Calculated properties

With DFT-r2SCAN, we obtain for a neutral vacancy on the S sublattice in copper zinc tin sulphide (#121) (relative to the pure elements, supercell of 32 atoms) (remark: doubtful: it includes the strain energy of another functional's geometry) a formation enthalpy of 1.84 eV.

With DFT-PBE, we obtain for a (11-20) slab of ZrCaSb2 (#166) (4.2-Å-thick slab) a calculated direct band gap of 0.974 eV.

Calculations on a (110) slab of GeSiO4 (#109) (8.6-Å-thick slab) with DFT-HSE06 yield a calculated direct band gap of 4.964 eV.

Calculations on W3MoSSe7 (P3m1) with DFT-PBE yield a calculated width of the largest electronic gap close to EF of 0.711 eV and a calculated energy gap between occupied and unoccupied states of 0.711 eV.

Calculations on Ti2SeS2Te (#156) with r²SCAN+rVV10 yield a near-Fermi-level density of states (DOS, window half-width ≈ 0.4 eV) of 0.476 states/eV per atom.

With PW91, we obtain for a (111) slab of fcc elemental rhodium (8.7-Å-thick slab) a surface energy γ of 2.00 J/m2.

With DFT-PBEsol, we obtain for a (11-20) slab of BiSb3 (#160) (4.4-Å-thick slab) a mean nearest-neighbour (NN) spacing of 2.912 Å, a z_max − z_min of the slab's atomic positions of 2.541 Å and a smallest interatomic separation of 2.887 Å.

Calculations on a neutral vacancy on the Ti sublattice in SnTiS3Se (#156) (24 atoms per supercell) with vdW-DF-cx yield a calculated width of the largest electronic gap close to EF of 0.221 eV and a calculated energy gap between occupied and unoccupied states of 0.000 eV.

Experiment gives InTe (P63/mmc) a band gap of 2.1 eV (film, 1 layer, scanning tunnelling spectroscopy). Calculations on a sheet of InTe (P63/mmc) (2 layers) with DFT-r2SCAN yield a calculated electronic band gap of 1.35 eV.

Measurements on ZrO2 (phase not stated) find an electron affinity of 2.5 eV. Calculations on a (001) slab of anatase-type zirconium(IV) oxide (#141) (13.3-Å-thick slab) with HSE06@PBE yield a CBM depth below vacuum of 2.04 eV.

With DFT-PBE, we obtain for Si2GeC (P3m1) a near-Fermi-level density of states (DOS, window half-width ≈ 0.4 eV) of 0.213 states/eV per atom.

With DFT-PBE, we obtain for niobium(IV) oxide (#88) a volume per atom of 11.9 A^3/atom.

Calculations on IrCo3W2 (#166) with DFT-PBEsol yield a net magnetic moment μ of 0.36 μB per atom.

Calculations on a (10-10) slab of NbTa2N3 (#189) (18.0-Å-thick slab) with DFT-PBEsol yield a work function Φ of 4.69 eV.

Calculations on Mg3ZnO4 (Pm-3m) with DFT-PBE yield a volume per atom of 9.7 A^3/atom.

Calculations on a sheet of Ge2SSe (Pmc21) (1 layer) with DFT-HSE06 (remark: doubtful) yield a CBM depth below vacuum of 3.07 eV.

With DFT (LDA), we obtain for As substituting for Si (site 2 of 2) in SnGe5Si2 (P3m1) (1 in 8) a substitution energy of 0.32 eV.

Calculations on CdAsSe3 (#148) with PET-OMAD-S+D3(BJ) (machine-learned potential) yield a B0 of 8 GPa.

When NbSi2 (P6222) is measured, the work function is 4.34 eV. With DFT-PBE, we obtain for the (0001) surface of C40 NbSi2 (P6222) (6.6 Å film) a work function Φ of 4.24 eV.

Calculations on a (001) slab of FeB-type titanium monoboride (6.8-Å-thick slab) with DFT-PBEsol yield a mean nearest-neighbour (NN) spacing of 2.001 Å, a z_max − z_min of the slab's atomic positions of 5.657 Å and a smallest interatomic separation of 1.723 Å.

With PET-MAD-S 1.6 (machine-learned potential), we obtain for a two-dimensional (2D) nanosheet of Hf4S4Te3Se (remark: doubtful: the cell and its end members may not have kept one structure) a ΔE_mix vs. isostructural 2D HfSSe and 2D HfSTe of -0.744 meV atom⁻¹.

Calculations on a (110) slab of NiPt2Pd (#47) (8.9-Å-thick slab) with DFT-PBEsol yield a work function Φ of 5.51 eV.

Calculations on a neutral Bi interstitial in NaBiF6 (Fm-3m) (32-atom cell) with vdW-DF (remark: doubtful) yield a total magnetic moment per cell of 0.001 μB and a largest local spin magnetic moment μ_spin of 0.000 μB.

Measurements on MnTe2 (cubic, Pa-3) find an ordered moment of 5 μB (for Mn, 4.2 K). With DFT-PBE, we obtain for manganese ditelluride (#227) a near-Fermi-level density of states (DOS, window half-width ≈ 0.4 eV) of 0.518 states/eV per atom, a spin polarisation of the electronic states near the Fermi level of 8.62 % and a largest local spin magnetic moment μ_spin of 3.154 μB.

Calculations on a neutral Te-on-Se antisite defect in a sheet of HfSeTe (relative to the pure elements, supercell of 36 atoms) with RPBE (remark: doubtful: it includes the strain energy of another functional's geometry) yield a formation enthalpy of 0.87 eV.

Calculations on a two-dimensional (2D) nanosheet of BiSbSe2Te with DFT (LDA) yield a unit-cell edge length a of 4.107 Å, a b-axis length of 7.128 Å and a thickness between the outermost atoms of 7.190 Å.

Calculations on a Ga dopant on a Cu site in copper cobalt sulfide (#141) (on 1 of 4 sublattice sites) with DFT-PBEsol yield a substitution energy of -0.56 eV.

Calculations on Al10As2Sb3P5 (Pm) with DFT-PBE yield a calculated electronic band gap of 0.70 eV.

With DFT-PBE, we obtain for a neutral H interstitial in Si (I41/amd) (under +1% of biaxial strain in the (001) plane, 32-atom cell, from the pure elements) a formation enthalpy of 1.44 eV.

Calculations on platinum diantimonide (#164) with DFT-PBE yield a near-Fermi-level density of states (DOS, window half-width ≈ 0.2 eV) of 0.554 states/eV per atom and a Fermi-surface average of vF of 9.173 10⁵ m/s.

With r²SCAN+rVV10, we obtain for WMoSe2Te2 (Pm) a heat of formation of -0.38 eV/atom.

With DFT-HSE06, we obtain for a neutral native O interstitial in Ti3Sr2BaO9 (#123) (30 atoms per supercell) a total magnetic moment per cell of 2 μB.